Calculated properties

Bi2SbAsS6Se2 (P1) by HSE06 → computed band gap 2.15 eV
Ba1 In2 O4 (R3̄m, rhombohedral), sheared by +3.6% between the [11̄00] and [112̄0] axes by HSE06+D3 → computed E_g (direct) 2.702 eV, ΔE vs. the undeformed cell 1.342 meV per atom, shearing stress (τ) 0.704 GPa [measured: unstrained Ba1 In2 O4 (monoclinic, P21/c): band gap = 2.8 eV (powder, diffuse reflectance)]
Co2 Cr1 (Cmcm, orthorhombic), biaxially strained by -2% in the (001) plane by MEAM (force field) → ΔE vs. the undeformed cell 7.205 meV per atom, average in-plane stress (σ_xx + σ_yy)/2 (tensile > 0) -5.336 GPa
CoPdSn6 (R-3), on the lattice of CoCuSn6 by r2SCAN → computed band gap 0.00 eV